r²SCAN run on Cu4 Si2 Zr1 (#136) finished: volume = 13 Å³ per atom
r²SCAN run on Au1 Pt8 S8 Sn7 (#1) finished: volume = 19 Å³ per atom
r²SCAN+rVV10 run on In4GeSe4 (Pa-3) finished: volume = 28 Å³ per atom
r²SCAN run on Al31 O48 Pd1 (#146) finished: volume = 9 Å³ per atom
r²SCAN run on Fe5 In3 Si2 (#63) finished: volume = 15 Å³ per atom
r²SCAN+rVV10 run on Ir1 O1 Sc3 (#63) finished: volume = 16 Å³ per atom
r²SCAN run on C3 Ta1 Ti2 (#15) finished: volume = 10 Å³ per atom
r²SCAN run on Cu1 O3 Ta1 (#12) finished: volume = 14 Å³ per atom
r²SCAN run on Ge1 Pd2 Zr1 (#194) finished: volume = 17 Å³ per atom
r²SCAN run on Ba2Ag5Al5 (Amm2) finished: volume = 22 Å³ per atom
r²SCAN run on Ca1 Mn1 Nd1 O6 Ti1 (#7) finished: volume = 12 Å³ per atom
r²SCAN+rVV10 run on B2 In1 O6 Y1 (#148) finished: volume = 11 Å³ per atom
r²SCAN run on melilite-type Y₂Be₂GeO₇ finished: volume = 11 Å³ per atom [expt.: volume = 10.94 Å³/atom (diffraction)]
vdW-DF3-opt2 run on ZrGeTe4 (Cmc21) finished: volume = 29 Å³ per atom [expt.: volume = 29.04 Å³/atom (150 K, diffraction)]
r²SCAN+rVV10 run on Cs1 Sb2 Se4 (#2) finished: volume = 31 Å³ per atom
HSE06+D3 run on tungsten disulfide (#160) finished: volume = 17 Å³ per atom [expt.: volume = 17.74 Å³/atom (diffraction)]